| formula | symmetry | system | theory | remark | result | experimental value |
|---|---|---|---|---|---|---|
| AlLiSiTe4 | Pm, #6 | (10-1) face | r2SCAN+rVV10 | may be polar | E_surf 0.41 J m-2 | - |
| HgScHo | Pnma, #62 | - | DFT (PBEsol) | - | compression modulus 73 GPa | - |
| Ti2V2W2Zn | I4/mmm | - | DFT (r2SCAN) | - | r2SCAN electron-phonon resistivity at 300 K in the lowest-resistivity direction 30.58 μΩ·cm; resistivity anisotropy ρ_max/ρ_min (r2SCAN) 7.41; electrical resistivity due to phonon scattering at 77 K, calculated with Ziman's formula and the r2SCAN functional 6.08 μΩ·cm; temperature coefficient of the phonon-limited resistivity at 300 K in r2SCAN 0.371 % per K; Drude relaxation time at 300 K (r2SCAN) 5.9 fs; Drude plasma frequency calculated with r2SCAN 4.39 eV | - |
| SiC | P63/mmc | (0001) surface | DFT (r2SCAN) | - | E_surf 2.24 J m-2 | SiC (phase not stated): mean surface energy = 2.8 J/m² (ceramic) |
| In2Be3Te4 | I-4m2, #119 | - | DFT (r2SCAN) | - | ΔHf -0.35 eV per atom | - |
| NiRaO3 | P6_3/mmc, #194 | temperature: 300 | Boltzmann equation in r2SCAN | - | direction-averaged lattice contribution to the thermal conductivity at 300 K from Boltzmann transport theory at the r2SCAN level 21.39 W/(m·K); minimum over directions of the r2SCAN lattice thermal conductivity (LTC) at 300 K 3.49 W/(m·K); lattice thermal conductivity anisotropy κ_max/κ_min at 300 K (r2SCAN) 16.4; average frequency-normalised phonon broadening at 300 K at the r2SCAN level 1.2 %; relative coherence contribution to the lattice thermal conductivity at 300 K (BTE, r2SCAN) 0.83 % | - |
| CaTl2S2 | R-3m, #166 | - | hybrid DFT (HSE06) | - | theoretical energy band gap 1.64 eV | - |
| ordered Cd0.25Zn0.75Sb2O4 | P1, #1 | - | r2SCAN+rVV10 | - | density 5.85 g/cm3; cohesive energy of the solid 4.11 eV per atom | - |
| Pb2O3 | P21/c | - | hybrid DFT (HSE06) | - | net spin moment 0.00 μB/atom | - |
| rhombohedral potassium niobate | R3m, #160 | - | r2SCAN+rVV10 | - | pressure coefficient of the mean refractive index 11.18 10⁻³ per GPa; max. AOFM for longitudinal acoustic waves 33.98 10⁻¹⁵ s³/kg; maximum n⁷p²/(ρv) for Brillouin scattering 1879 10⁻⁹ m² s/kg | - |
| NbMg2LaN4 | Pnma, #62 | - | DFT (r2SCAN) | - | electronic contribution to the dielectric constant from r2SCAN 5.72 | - |
| Pb2Dy3Nd3C2 | R-3m, #166 | - | DFT (r2SCAN) | - | ΔHf -0.63 eV per atom | - |
| RuBO3 | R-3c, #167 | temperature: 300, mass of: Ru, mass: 69.7 | Boltzmann equation in the hybrid HSE06, with Ru's mass set to 69.7 | without scattering by spins | lattice thermal conductivity along the b axis at 300 K from the Boltzmann transport equation in HSE06 with the atomic mass of one element changed 57.53 W/(m·K); c-axis lattice thermal conductivity κl at T = 300 K from Boltzmann transport with the HSE06 hybrid functional and a modified mass for one element 52.50 W/(m·K) | - |
| InBiSe2 | P4/mmm, #123 | (210) face | r2SCAN+rVV10 | - | WF 4.27 eV | - |
| As4S4 | I-42m | - | r2SCAN+rVV10 | - | average volume per atom 26.2 Å^3/atom | As4S4 (P21/c): volume = 24.92 Å³/atom (296 K, diffraction) |
| Ti3N | R-3c | - | DFT (r2SCAN) | - | average volume per atom 13.8 Å^3/atom | - |
| Hf2N2Te | Immm, #71 | - | hybrid DFT (HSE06) | - | theoretical Eg^dir 1.65 eV | - |
| BiHf | P2_13, #198 | - | DFT (r2SCAN) | - | r2SCAN resistivity of a square wire of width 8 nm at 300 K 44.8 μΩ·cm | - |
| Tc5Si3 | Pbam, #55 | (010) face | DFT (r2SCAN) | - | E_surf 1.94 J m-2 | - |
| V5MnO12 | P2/c, #13 | - | r2SCAN+U | - | average volume per atom 10.0 Å^3/atom | - |
| cubic Laves phase Cr2Ta | - | (210) face, spin polarization neglected | r2SCAN+rVV10 | - | E_surf 3.97 J m-2 | - |
| Be3MgTe4 | Pmn2_1, #31 | temperature: 300, carriers: holes, doping: 19 | phonons at Γ and the response to a field (r2SCAN+rVV10) | - | zero-frequency dielectric constant ε(0) given to AMSET 8.2; effective polar-optical-phonon (POP) energy 45 meV | - |
| AlYSi | P6_3/mmc, #194 | - | DFT (r2SCAN) | - | average volume per atom 20.1 Å^3/atom | AlYSi (Cmcm): volume = 19.57 Å³/atom (diffraction) |
| cobalt sulfarsenide (CoAsS) | Pmn2_1, #31 | - | hybrid DFT (HSE06) | - | theoretical energy band gap 0.82 eV | CoAsS (cobaltite, Pca21): band gap = 0.75 eV (298 K) |